compound; space group; system; experiment; functional; result
rhombohedral FSY; R3̄m, #166; -; FSY (P63/mmc): volume = 19.88 Å³/atom (diffraction); PBE; atomic volume 19.8 A^3/atom
LiCrB4; P6/mmm; -; -; r2SCAN; K0 144 GPa
orthorhombic MnN; Cccm, #66; -; -; r2SCAN; "current spin polarization P (maximized over direction) 0.0 %; max. AM spin splitting 0.00 eV; average AM spin splitting 0.000 eV; energy of the lowest non-altermagnetic order relative to the lowest altermagnetic order -255.5 meV per magnetic atom"
rhombohedral H₇Li₃Pd; R3m, #160; -; -; r2SCAN; atomic volume 8.5 A^3/atom
high-pressure orthorhombic FeP₄; -; -; FeP4 (monoclinic, P21/c): band gap = 0.32 eV (300 K, thermal gap, twice the resistivity activation energy, resistivity vs temperature); HSE06; computed band gap Eg 1.85 eV
monoclinic Ag₂HgO₂; C2/m, #12; -; -; HSE06; computed band gap Eg 1.52 eV
monoclinic HKO₆Ru₂; Cc, #9; -; -; r2SCAN; computed band gap Eg 0.37 eV
orthorhombic Co₂O₈Sr₃Y; Amm2, #38; -; -; r2SCAN; "maximum local magnetic moment 2.72 μ_B; magnetization 0.33 T"
monoclinic K₂SiTe₄Zn; C2, #5; -; -; HSE06; computed direct gap Eg^dir 2.54 eV
tetragonal Ga₃Ti₅; I4/mcm, #140; compare: elements; Ga3Ti5 (P63/mcm): volume = 16.55 Å³/atom (diffraction); LDA; "volume V calculated within the local density approximation (LDA) 15.19 A^3/atom; E_form calculated within the LDA -0.467 eV atom⁻¹; maximum local magnetic moment (LDA) 0.00 μ_B"
monoclinic AgAuRb₂Se₂; P2/m, #10; -; -; r2SCAN; formation enthalpy -0.83 eV atom⁻¹
orthorhombic GaIrNpPtSi; Cmme, #67; -; -; r2SCAN; formation enthalpy -0.91 eV atom⁻¹
rhombohedral Cr₂H₉N₃; R3m, #160; -; -; r2SCAN+rVV10; "maximum local magnetic moment 2.11 μ_B; magnetization 0.00 T; energy advantage of parallel spin alignment over the best alternative arrangement -272.9 meV per magnetic atom"
U2O3; P-3m1; -; -; r2SCAN; "ρ 11.50 g/cm3; cohesive energy 7.05 eV atom⁻¹; electronic DOS g(EF) 0.037 per eV per atom"
tetragonal CuSiTi; P4/nmm, #129; -; -; PBE; magnetization M 0.00 μB/atom
monoclinic CrFe₃O₆; Pc, #7; transition: Néel; -; PBE force theorem; "Curie–Weiss temperature from the magnetic force theorem -1664 K; force-theorem magnon bandwidth 235 meV; magnon speed vm (force theorem) 55.6 km/s"